How well do first-principles methods describe vacancy-ordered double perovskite Cs2MoCl6?

Volume: measured: 29.58 Å³/atom (293 K, diffraction) | calculated: AM05 32.22 Å³/atom; MACE-MPA-0 (machine-learned potential) 34.83 Å³/atom; r2SCAN+U 31.21 Å³/atom; SevenNet-l3i5 (machine-learned potential) 32.89 Å³/atom; r2SCAN 30.81 Å³/atom; LDA 26.86 Å³/atom; PBE 33.05 Å³/atom
Formation energy: measured: -1512 kJ/mol, or -1.741 eV/atom (formation enthalpy, single crystal, 298 K) | calculated: r2SCAN+U -1.733 eV/atom; PBE -1.51 eV/atom
Lattice constant a: measured: 10.27 Å (powder); 10.212 Å (293 K, diffraction) | calculated: PBE 10.61 Å